{"compound": "Bi2Sb4SeTe8", "space_group": "Cm, no. 8", "system": "isolated sheet, 1 ML", "method": "r²SCAN+D3(BJ)", "mean electron effective mass [m_e]": 0.12}
{"compound": "UO2F2", "space_group": "R-3m", "system": "sheet, 2 layers", "method": "HISS+SOC", "calculated band gap [eV]": 5.99}
{"compound": "Cr2Ag2SbS6", "space_group": "C2/m, no. 12", "system": "(0 1 0) surface plane, thickness t = 10.7 Å", "method": "PBEsol+DMFT", "largest lasting moment of a d shell in the paramagnet [μB]": 3.011, "largest instantaneous moment of a d shell [μB]": 3.287}
{"compound": "perovskite potassium zinc fluoride", "space_group": "Pm-3m, no. 221", "method": "GGA-PBEsol", "calculated widest gap near the Fermi level [eV]": 3.623, "calculated gap between filled and empty levels [eV]": 3.623}
{"compound": "MgSc2HfN4", "space_group": "P2/m, no. 10", "system": "neutral Va_Sc (site 2 of 2), 32-atom simulation cell", "method": "HSE", "calculated widest gap near the Fermi level [eV]": 0.835, "calculated gap between filled and empty levels [eV]": 0.000}
{"compound": "Zr4IrPtNi2Ge8", "space_group": "Cm, no. 8", "method": "r²SCAN", "density of states within about 0.4 eV of the Fermi level [states/eV per atom]": 0.352}
{"compound": "Cd2Zn5S6Te", "space_group": "R3m, no. 160", "system": "neutral Va_S (site 5 of 6), relative to the pure elements, supercell of 42 atoms", "method": "r²SCAN+D3(BJ)", "formation energy [eV]": 3.83}
{"compound": "BaGe7P12", "space_group": "R-3, no. 148", "system": "Pb_Ge (6-fold site), 7.14% Pb substitution", "method": "SG4", "calculated widest gap near the Fermi level [eV]": 0.743, "calculated gap between filled and empty levels [eV]": 0.743, "expt.": "undoped BaGe7P12 (R-3): band gap = 1.6 eV (powder, diffuse reflectance)"}
{"compound": "B11 TiAu", "space_group": "P4/nmm, no. 129", "system": "As_Au, 1-in-16 replacement", "method": "HSE", "substitution energy [eV]": -0.07}
{"compound": "ordered Hf0.5Zr2.5In2", "space_group": "P4/mmm, no. 123", "system": "(1 1 0) surface plane, thickness t = 4.4 Å", "method": "HSE", "remark": "doubtful: it includes the strain energy of another functional's geometry", "surface energy [J/m2]": 1.48}
{"compound": "TiSi2NbC4", "space_group": "P3m1, no. 156", "system": "neutral Nb_Ti, 32-atom simulation cell", "method": "r²SCAN", "mean outward shift of the defect site's first shell of neighbours [Å]": 0.015, "largest shift of a host atom [Å]": 0.032}
{"compound": "HfGe2", "system": "(100) film, about 8 Å thick, with Pb for the outermost Ge", "method": "GGA-PBEsol", "work function [eV]": 4.27}
{"compound": "Rb2AsOF5", "space_group": "I4mm, no. 107", "system": "(1 0 0) surface plane, thickness t = 11.8 Å", "method": "PBEsol+D3(BJ)", "remark": "doubtful: it includes the strain energy of another functional's geometry", "surface energy [J/m2]": 0.31}
{"compound": "ordered Cs0.2Rb0.8I", "space_group": "R-3m, no. 166", "system": "(11-20) surface plane, thickness t = 7.8 Å", "method": "HSE", "electron affinity [eV]": 1.59}
{"compound": "Y4PdZn2Al", "space_group": "R-3m, no. 166", "method": "PET-OMat-S (machine-learned potential)", "lowest optical phonon at the zone centre (negative if imaginary) [cm⁻¹]": 58.89}
{"compound": "NdPd3S4", "space_group": "Pm-3n, no. 223", "method": "r²SCAN", "density of states within about 0.4 eV of the Fermi level [states/eV per atom]": 0.355, "spin polarisation near the Fermi level [%]": 25.68, "largest spin moment on one atom [μB]": 2.735}
{"compound": "Rh2Pt", "space_group": "I4/mmm, no. 139", "system": "(1 0 0) surface plane, thickness t = 5.4 Å", "method": "WC", "work function [eV]": 4.85}
{"compound": "Na2PtS2", "space_group": "Immm, no. 71", "method": "GGA-PBEsol", "volume [Å³/atom]": 19.7}
{"compound": "Cu2SnBi", "space_group": "P-3m1, no. 164", "method": "r²SCAN-L", "density of states within about 0.2 eV of the Fermi level [states/eV per atom]": 0.402}
{"compound": "Y2Au2Pb", "space_group": "P4_2/mnm, no. 136", "system": "Ag_Pb, 1-in-8 replacement", "method": "HSE", "density of states within about 0.4 eV of the Fermi level [states/eV per atom]": 0.421}
{"compound": "HfRhGe", "space_group": "P31m, no. 157", "system": "neutral Ge_Hf, 27-atom simulation cell", "method": "GGA-PBEsol", "density of states within about 0.4 eV of the Fermi level [states/eV per atom]": 0.522}
{"compound": "YPd6Sb4", "space_group": "P-6m2", "system": "neutral Xe interstitial, 33-atom cell, from the pure elements", "method": "GGA-PBEsol", "formation energy [eV]": 5.41}
{"compound": "Mg2HgSe3", "space_group": "Cc", "system": "Tl substituting for Hg, 1 in 6", "method": "optB86b-vdW", "remark": "doubtful: it includes the strain energy of another functional's geometry", "substitution energy [eV]": 0.36}
{"compound": "Ga2BP3", "space_group": "Cm", "method": "r²SCAN+SOC", "remark": "doubtful: it includes the strain energy of another functional's geometry", "formation energy [eV/atom]": -0.34}
{"compound": "BaSr2Ga2Si2", "space_group": "Immm, no. 71", "system": "(1 0 0) surface plane, thickness t = 10.4 Å", "method": "r²SCAN+SOC", "density of states within about 0.2 eV of the Fermi level [states/eV per atom]": 0.740}
{"compound": "ordered Rb0.5K1.5AuP", "space_group": "Pm, no. 6", "system": "neutral Au_K (site 3 of 3), 32-atom simulation cell", "method": "revPBE0", "calculated widest gap near the Fermi level [eV]": 1.652, "calculated gap between filled and empty levels [eV]": 1.652}
{"compound": "YAsS", "space_group": "Pnma, no. 62", "method": "CAM-B3LYP", "remark": "doubtful: the cell isn't fully relaxed", "calculated widest gap near the Fermi level [eV]": 1.492, "calculated gap between filled and empty levels [eV]": 1.492}
{"compound": "ordered Zr0.5Ti0.5PtSi", "space_group": "P-4m2, no. 115", "system": "neutral Va_Si (site 2 of 2), 48-atom simulation cell", "method": "HSE", "mean outward shift of the defect site's first shell of neighbours [Å]": 0.108, "largest shift of a host atom [Å]": 0.132}
{"compound": "SnAsTe3", "system": "P_As in a sheet, 1-in-7 replacement", "method": "r²SCAN+SOC", "remark": "doubtful: the cells may differ in a second way, such as a distortion that only some of them made, so their differences needn't come from the stated change", "work function [eV]": 5.01}
{"compound": "Ca2CuNiSi4", "space_group": "Imm2", "method": "LDA", "remark": "doubtful: it includes the strain energy of another functional's geometry", "energy of mixing from CaNiSi2 and CaCuSi2 in the P63/mmc structure [meV/atom]": -10.49}
{"compound": "TaCo5", "space_group": "Cmmm", "system": "(100) surface, 3.6 Å film", "method": "r²SCAN", "work function [eV]": 4.34}
{"compound": "Mg6Ir", "space_group": "Cmcm", "system": "neutral Ir-on-Mg antisite (next to 2 Ir and 7 Mg), 42-atom cell, Ir-rich", "method": "r²SCAN", "formation energy [eV]": 0.40}